mBEEF gives Ti₂MnIn₂S₆ in C2/m a calculated band-gap energy of 0.00 eV.
HSE12s gives the (110) surface of TiRu2Ni3Al4 in P4mm (4.2 Å film) a calculated band-gap energy of 0.00 eV.
HSE06 predicts that GaCaAsO in P6₃mc has a calculated band-gap energy of 2.43 eV.
HSE06 predicts that the (112̄0) InPd₂Sr surface in P6₃/mmc (9.2 Å thick film) has a calculated band-gap energy of 0.00 eV.
HSE06 gives Ga₂Te₃ in Cc a calculated band-gap energy of 1.38 eV. As measured, Ga2Te3 (sphalerite type, F-43m) has a band gap of 1.1 eV.
HSE06 gives the (100) surface of Au6Cu3Ga2 in P-1 (4.6 Å film) a calculated band-gap energy of 0.00 eV.
TPSS gives GaSrBa₂O in P4/mmm a calculated band-gap energy of 0.00 eV.
r2SCAN predicts that the (110) NiCo₄Fe₅ surface in P4/m (8.8 Å thick film) has a calculated band-gap energy of 0.00 eV.
HSE06 gives the (100) surface of YRh2Sn in I4/mmm (4.5 Å film) a calculated band-gap energy of 0.00 eV.
HISS predicts that CsClF in I4/mmm has a calculated band-gap energy of 5.85 eV.
vdW-DF-cx predicts that Ga₂MnO₄ in C2/m (remark: not the ground state) has a calculated band-gap energy of 0.51 eV.
PBEsol predicts that the (100) ZnMg₂SSe₂ surface in Cmc2₁ (12.3 Å thick film) has a calculated band-gap energy of 2.58 eV.
HSE06 gives a thin (100)-oriented layer of RhIr₂Fe (thickness ≈ 8 Å, indexed as {110} in the underlying tetragonal cell, Cr substituted for the outermost Fe) a calculated band-gap energy of 0.00 eV.
HSE06 predicts that the (010) HgCd₅O₆ surface in C2/m (15.0 Å thick film) has a calculated band-gap energy of 0.00 eV.
HSEsol gives the (010) Ga₅InMg₆ surface in C2/m (12.9 Å thick film) a calculated band-gap energy of 0.00 eV.
r²SCAN+D3(BJ)-ATM gives Ga₂TiHf₂ in P4/mbm a calculated band-gap energy of 0.00 eV.
r²SCAN+D3(BJ) predicts that the (112̄0) Ca₂SF₂ surface in P3̄m1 (9.7 Å thick film) has a calculated band-gap energy of 3.57 eV.
HSE06 gives the (100) Zn₃Zr₂ surface in Fdd2 (6.9 Å thick film) a calculated band-gap energy of 0.00 eV.
HSE06 gives the (001) YSrO surface in C2/m (7.8 Å thick film) a calculated band-gap energy of 0.00 eV.
PBEsol gives K₈Na₄P₂BiSb in Imm2 a calculated band-gap energy of 0.15 eV.
HSE06 predicts that the (100) Ca₄Sr₃Ba₂ surface in C2/m (8.3 Å thick film) has a calculated band-gap energy of 0.00 eV.
HSE06 gives the (100) CaRbSb surface in P4/nmm (10.7 Å thick film) a calculated band-gap energy of 1.56 eV.
HSE06 predicts that Lu₂Si₂O₇ in C2/m has a calculated band-gap energy of 6.52 eV. Experimentally, it has an optical gap of 7.15 eV (10 K, exciton peak in synchrotron VUV luminescence excitation).
HSE06 gives the (010) CuLaO₃ surface in Ama2 (6.3 Å thick film) a calculated band-gap energy of 2.12 eV.
PBEsol predicts that the (010) Ga₆NiCo₅ surface in Cmmm (12.0 Å thick film) has a calculated band-gap energy of 0.00 eV.
HSE06+D3(BJ) predicts that SbAs in Imm2 has a calculated band-gap energy of 0.00 eV. In experiments on SbAs (R3m), the band gap is 0 eV (metallic, no gap).
rVV10 predicts that a two-dimensional crystal of Mo₃S₂Se₃Te in Cm (2 monolayers) has a calculated band-gap energy of 0.58 eV.
HSE06 gives the (112̄0) SnRuMg₂ surface in P6₃/mmc (9.1 Å thick film) a calculated band-gap energy of 0.00 eV.
HSE06 gives the (110) CdCu₂SiS₂Se₂ surface in Fmm2 (8.3 Å thick film) a calculated band-gap energy of 1.22 eV.
BLYP predicts that In₄Ni₃ in C2/m has a calculated band-gap energy of 0.00 eV.
LDA gives AsP in R3̄m a calculated band-gap energy of 0.00 eV. When P0.5As0.5 (alloy, Cmce) is measured, the band gap is 0.26 eV (absorption edge from polarised infrared reflection).
HSE06 gives Hf5TiZr2O2 in I4/mmm a calculated band-gap energy of 0.00 eV.